DFT results

At the HSE06@PBE level, Ga2AlSb3 (I-4m2) shows a theoretical Eg^dir of 1.024 eV.
When unstrained NbB2 (P6/mmm) is measured, the resistivity is 12 μΩ cm (295 K, handbook value). At the DFT-r2SCAN level, AlB2-type niobium diboride (P6/mmm, #191) (-1% axial strain in the [0001] direction) shows an electrical resistivity at 300 K of 9.3 micro-ohm cm.